DFT results

* Sn2Ba in #164: PBEsol, Reuss's bound at 300 K PBEsol Reuss bulk modulus KR at 300 K 34 GPa
* MgNaSb in #129: PBEsol, Reuss's bound at 300 K PBEsol Reuss bulk modulus KR at 300 K 26 GPa
* InCaLi2 in #225: PBEsol, Reuss's bound at 300 K PBEsol Reuss bulk modulus KR at 300 K 26.9 GPa
* GaZnEr in #186: PBEsol, Reuss's bound at 300 K PBEsol Reuss bulk modulus KR at 300 K 81.4 GPa
* Mg3Er in #221: PBEsol, Reuss's bound at 300 K PBEsol Reuss bulk modulus KR at 300 K 40.2 GPa
* LiGe in #88: PBEsol, Reuss's bound at 300 K PBEsol Reuss bulk modulus KR at 300 K 39.9 GPa
* SmBN2 in R-3m: PBEsol, Reuss's bound at 300 K PBEsol Reuss bulk modulus KR at 300 K 118 GPa
* La6LuGa in Fm-3m: PBEsol, Reuss's bound at 300 K PBEsol Reuss bulk modulus KR at 300 K 35.3 GPa
* W3TaN in #129: PBEsol, Reuss's bound at 300 K PBEsol Reuss bulk modulus KR at 300 K 326 GPa
* Zn3Cd12Hg2La2 in #12: PBEsol, Reuss's bound at 300 K PBEsol Reuss bulk modulus KR at 300 K 64.3 GPa
* LuNi2In in Fm-3m: PBEsol, Reuss's bound at 300 K PBEsol Reuss bulk modulus KR at 300 K 119.1 GPa
* RuLaGeSi2 in #107: PBEsol, Reuss's bound at 300 K PBEsol Reuss bulk modulus KR at 300 K 115.8 GPa
* In12PdY4 in #229: PBEsol, Reuss's bound at 300 K PBEsol Reuss bulk modulus KR at 300 K 65 GPa
* TiZr2NaN4 in #65: PBEsol, Reuss's bound at 300 K PBEsol Reuss bulk modulus KR at 300 K 214.3 GPa
* Zr3Ta2Ir3N in P63/mcm: PBEsol, Reuss's bound at 300 K PBEsol Reuss bulk modulus KR at 300 K 230.7 GPa
* NaInBi2 in P4/mmm: PBEsol, Reuss's bound at 300 K PBEsol Reuss bulk modulus KR at 300 K 36 GPa
* SnZr2B2 in #166: PBEsol, Reuss's bound at 300 K PBEsol Reuss bulk modulus KR at 300 K 147.5 GPa
* ordered Ba0.5Ca0.5 in #221: PBEsol, Reuss's bound at 300 K PBEsol Reuss bulk modulus KR at 300 K 11.8 GPa
* PdPrP in #194: PBEsol, Reuss's bound at 300 K PBEsol Reuss bulk modulus KR at 300 K 111 GPa
* TlSm2Ge2 in #127: PBEsol, Reuss's bound at 300 K PBEsol Reuss bulk modulus KR at 300 K 68 GPa
* PrLiBr2 in #194: PBEsol, Reuss's bound at 300 K PBEsol Reuss bulk modulus KR at 300 K 36 GPa
* YbAuHg in P-62m: PBEsol, Reuss's bound at 300 K PBEsol Reuss bulk modulus KR at 300 K 66 GPa
* La3Th5 in Im-3m: PBEsol, Reuss's bound at 300 K PBEsol Reuss bulk modulus KR at 300 K 42.7 GPa
* PtCaAs in #109: PBEsol, Reuss's bound at 300 K PBEsol Reuss bulk modulus KR at 300 K 86 GPa
* rock-salt CaS: PBEsol, Reuss's bound at 300 K PBEsol Reuss bulk modulus KR at 300 K 58.6 GPa; vs experimental value: bulk modulus 64 GPa (high-pressure equation of state)
* ε-FeSi-type NiSi: PBEsol, Reuss's bound at 300 K PBEsol Reuss bulk modulus KR at 300 K 189 GPa; vs experimental value: bulk modulus 161 GPa (powder, diamond anvil cell XRD at room temperature)
* Ce4PdTl12 in Im-3m: PBEsol, Reuss's bound at 300 K PBEsol Reuss bulk modulus KR at 300 K 54.5 GPa
* RhTbSi3 in #107: PBEsol, Reuss's bound at 300 K PBEsol Reuss bulk modulus KR at 300 K 128 GPa
* TiZr3NaN5 in #12: PBEsol, Reuss's bound at 300 K PBEsol Reuss bulk modulus KR at 300 K 222.2 GPa
* NbAcO4 in #88: PBEsol, Reuss's bound at 300 K PBEsol Reuss bulk modulus KR at 300 K 106 GPa
* PrRuC2 in Amm2: PBEsol, Reuss's bound at 300 K PBEsol Reuss bulk modulus KR at 300 K 145 GPa
* Sn2Hg3Dy3 in #63: PBEsol, Reuss's bound at 300 K PBEsol Reuss bulk modulus KR at 300 K 71.4 GPa